Calculations on Pb3ZrO5 (I4/mcm) with PBEsol yield a density of 9.106 g/cm³, a mean distance to the nearest neighbour of 2.199 Å, a lattice constant a of 6.925 Å, a lattice constant c of 12.06 Å and a mean distance from the Zr site to its 4 nearest neighbours of 1.958 Å.

Calculations on ordered Sb2Se0.75S0.25 (P3m1) with PBEsol+D3 (remark: doubtful) yield a density of states within about 0.4 eV of the Fermi level of 0.449 states/eV per atom.

With PET-OMat-S+D3(BJ) (machine-learned potential), we obtain for Si3As3N (P6_3/m) ((0001) biaxial strain, ε = +1.5%) a volume of 21 Å³/atom.

With r²SCAN, we obtain for Nb3WO8 (C2/m) ((001) biaxial strain, ε = -0.75%) a density of states within about 0.4 eV of the Fermi level of 0.416 states/eV per atom, an energy relative to the unstrained cell of 1.206 meV/atom and a mean in-plane stress, positive in tension of -2.253 GPa.

Calculations on PtNiGeSi (P2_1/m) (+3% [100] uniaxial strain, lateral dimensions fixed) with PBE yield a mean distance to the nearest neighbour of 2.404 Å, a shortest distance from Ge to its first shell of neighbours of 2.404 Å and a longest distance from Ge to its first shell of neighbours of 2.655 Å.

Calculations on smithsonite (ZnCO3) (R-3c) (-3.6% uniaxial strain along [0001]) with GLLB-SC yield a theoretical smallest direct gap of 7.253 eV.

Calculations on LaGaO3 (Pnma) (constrained to the LaInO3 lattice) with PBE yield a mean distance to the nearest neighbour of 2.098 Å and a mean distance from the Ga site to its 6 nearest neighbours of 2.166 Å.

Calculations on AgCu2Sn (Fm-3m) ((111) biaxial strain, ε = +3%) with PBE+D3(BJ) yield a density of states within about 0.2 eV of the Fermi level of 0.242 states/eV per atom and a mean Fermi velocity of 10.83 10⁵ m/s.

With GFN1-xTB (tight binding), we obtain for Ge5Si (P-3m1) ((0001) biaxial strain, ε = -3%) a lowest optical phonon at the zone centre (negative if imaginary) of 24.86 cm⁻¹.

Calculations on ErHf2Zr (Pmm2) with SevenNet-0 (machine-learned potential) (remark: without LO-TO splitting) yield a highest zone-center phonon frequency of 113 cm-1.

With PBEsol, we obtain for Al3SbAs2 (I-4m2) a density of 3.924 g/cm³, a mean distance to the nearest neighbour of 2.507 Å, a lattice constant a of 4.130 Å, a lattice constant c of 17.49 Å and a mean distance from the Sb site to its 4 nearest neighbours of 2.618 Å.

Calculations on NaAgO (I4/mmm) with r²SCAN (remark: doubtful: it includes the strain energy of another functional's geometry) yield a formation energy of -0.9 eV/atom.

With r²SCAN, we obtain for HfTi2SiO8 (Pmmm) (at a pressure of 5 GPa) a longest distance from Ti to its first shell of neighbours of 2.058 Å and a change in volume of -1.956 %.

Calculations on ordered Sc0.5In0.25Al0.25N (Pmmm) (at a pressure of 15 GPa) with PBEsol yield a volume of 10 Å³/atom.

Calculations on ZrW3Si2Ge2 (Pmm2) with PBE (remark: doubtful: it includes the strain energy of another functional's geometry) yield a formation energy of 0.0 eV/atom.

With GFN1-xTB (tight binding), we obtain for GaAs (P63/mmc) a shear modulus (Hill average) of 15.96 GPa, a Young's modulus (Hill average) of 44.27 GPa, an energy relative to the zinc blende structure of 256.6 meV/atom, a Poisson's ratio (Hill average) of 0.387, a longitudinal speed of sound in a polycrystal of 3.777 km/s and a transverse speed of sound in a polycrystal of 1.622 km/s. When GaAs (F-43m) is measured, the longitudinal speed of sound is 5.24 km/s and the transverse speed of sound is 3.35 km/s (single crystal, 300 K, piezoelectrically active shear mode). When GaAs (phase not stated) is measured, the shear modulus is 46.6 GPa (isotropic average). When GaAs (sphalerite, F-43m) is measured, the Poisson's ratio is 0.29. When GaAs (zincblende, F-43m) is measured, the Young's modulus is 120 GPa.

With WC, we obtain for Mg3Be3Zn2S8 (C2/m) a theoretical smallest direct gap of 1.759 eV.

With r2SCAN+rVV10, we obtain for ordered Ba0.5Ca0.5CrO3 (P4/mmm) (FM) a density of states within about 0.2 eV of the Fermi level of 0.657 states/eV per atom, a spin polarisation near the Fermi level of 100 % and a largest spin moment on one atom of 1.999 μB.

With MACE-MPA-0 (machine-learned potential), we obtain for Ge2SiC (R3m) a volume of 16 Å³/atom.

Calculations on Fe3NiN (Pm-3m) (uniaxially strained by -0.75% along [110]) with PBEsol yield a density of 7.706 g/cm³, a mean distance to the nearest neighbour of 2.014 Å, a shortest distance from Ni to its first shell of neighbours of 2.618 Å, a longest distance from Ni to its first shell of neighbours of 2.647 Å and a mean transverse strain of 0.248 %.

With PBE, we obtain for NiAs-type TiS a volume of 15 Å³/atom. As measured, it has a volume of 15.18 Å³/atom (diffraction).

Calculations on ordered SnS0.2Se0.8 (R-3m) with PBEsol yield a volume of 26 Å³/atom.

With RPBE, we obtain for ordered MgGe0.5Si0.5O3 (R3) a mean electron effective mass of 0.41 m_e.

Calculations on anti-K2NiF4-type Sr4P2O ((001) biaxial strain, ε = +3%) with PBE yield a strain normal to the (001) plane of -1.479 %.

Calculations on Fe2Co3PdNi2 (Pmm2) with PBE yield a density of states within about 0.2 eV of the Fermi level of 0.780 states/eV per atom, a spin polarisation near the Fermi level of -59.05 % and a largest spin moment on one atom of 2.839 μB.

With mBJ, we obtain for SnSiO4 (F-43m) a theoretical band gap of 5.1 eV.

Calculations on CoNi2AgAl4 (Pmmm) with SevenNet-l3i5 (machine-learned potential) (remark: doubtful: it relaxed to a cell whose proportions differ from the given one's by over 8%) yield a shear modulus (Hill average) of 48.19 GPa and a Young's modulus (Hill average) of 131.5 GPa.

With PET-OMat-S+D3(BJ) (machine-learned potential), we obtain for HfSSe (P2/m) a volume of 23 Å³/atom.

Calculations on LiCuZrS3 (Cmcm) ((001) biaxial strain, ε = +2.25%) with PET-MAD-S 1.6+D3(BJ) (machine-learned potential) yield an energy relative to the unstrained cell of 7.386 meV/atom and a mean in-plane stress, positive in tension of 2.819 GPa.

Calculations on B2 MgAu (at a pressure of 4 GPa) with PBEsol yield a volume of 17 Å³/atom. Experiment gives MgAu (Pm-3m) at ambient pressure a volume of 17.31 Å³/atom (diffraction).

Calculations on TiCoPtCu (Pmmm) with MACE-MPA-0 (machine-learned potential) (remark: without LO-TO splitting) yield a highest zone-center phonon frequency of 265 cm-1.

Calculations on Cs2RbInF6 (Fm-3m) (-4.5% uniaxial strain along [111], other dimensions held) with PBE+D3(BJ) yield a mean electron effective mass of 0.51 m_e.